compound; symmetry; case; method; remark; result; lab value
Pb3SiO6; R-3; -; r2SCAN meta-GGA; -; "crystallographic density Dx 9.918 g/cm³; ⟨dNN⟩ 2.008 angstrom; unit cell dimension a 5.687 angstrom; unit-cell parameter c 13.37 angstrom; average nearest-neighbor distance at the 6-coordinate Si site 1.819 angstrom"; -
TlAsS2; R3m; -; HSE06 hybrid DFT; -; calculated Eg^dir 1.542 eV; TlAsS2 (lorandite, P21/c): band gap 1.8 eV
BaCF; C2/m; -; r2SCAN meta-GGA; -; calculated bandgap energy 3.57 eV; -
MgSnBr6; R-3; +3% (0001) biaxial strain; r2SCAN+D3(BJ); without LO-TO splitting; ω_max(Γ) 222 cm⁻¹; -
MgAgO2; Cmmm; -; r2SCAN meta-GGA; -; V/N 11.1 Å^3/atom; -
α-cristobalite GeO2; -; -1.5% biaxial strain parallel to (100), zero out-of-plane strain; r2SCAN meta-GGA; -; "minimum optical phonon frequency ω_min at the Γ point (imaginary modes negative) 72.95 cm⁻¹; mean electronic dielectric constant ε∞ 2.826; zero-frequency electronic refractive index (directional average) 1.681"; "unstrained GeO2 (P42/mnm): electronic permittivity 4.4 (along c); unstrained GeO2 (amorphous): refractive index 1.6 (glass)"
CaGeC; P4/nmm; -; DFT-LDA; -; E_form 0.10 eV atom⁻¹; -
HfCuGe; P4/nmm; -; HSE06 hybrid DFT; doubtful: it includes the strain energy of another functional's geometry; E_form -0.57 eV atom⁻¹; -
Hf2ZnGa5; Cmmm; -; MS1; -; E_form -0.38 eV atom⁻¹; -
CsKMgSe2; I-4m2; -; DFT (PBEsol); -; "elastic stiffness c13 7.82 GPa; elastic stiffness c33 21.24 GPa; elastic stiffness c44 1.84 GPa; median optical transition energy 4.865 eV; polycrystalline Poisson's ratio ν (Hill average) 0.356; polycrystalline longitudinal sound velocity 2.531 km s⁻¹"; -
Cd3Nb2O8; C2/m; -; DFT (PBEsol); -; "harmonic average of the effective mass of holes over crystal directions 1.983 m0; arithmetic mean of the Voigt and Reuss shear moduli 33.19 GPa; polycrystalline Young's modulus (Hill) 90.18 GPa; polycrystalline Poisson's ratio ν (Hill average) 0.358; polycrystalline longitudinal sound velocity 5.063 km s⁻¹"; -
CaPtZn2; P4/mmm; -; rev-vdW-DF2; -; V/N 18.0 Å^3/atom; -
AgTl3As2Se2; P-4m2; cell parameters taken from AgIn3As2Se2; PBEsol0; doubtful: the run may have ended in a false, metastable or unconverged electronic or spin state; calculated bandgap energy 0.70 eV; -
Ba3Lu4O9; R3; +1.5% [1-100] uniaxial strain; HSE06 hybrid DFT; -; calculated bandgap energy 4.96 eV; unstrained Ba3Lu4O9 (R3): band gap 5.64 eV (powder, diffuse reflectance)
V5Al; Cmmm; -; r2SCAN meta-GGA; -; "mean density of states in a window of roughly ±0.2 eV centred on EF 0.891 states/eV per atom; direction-averaged ωp 3.815 eV; direction-averaged ρλ 10.37 10⁻¹⁶ Ω m²"; -
Ti2RuZn; P4/mmm; -; DFT (PBEsol); without LO-TO splitting; ω_max(Γ) 308 cm⁻¹; -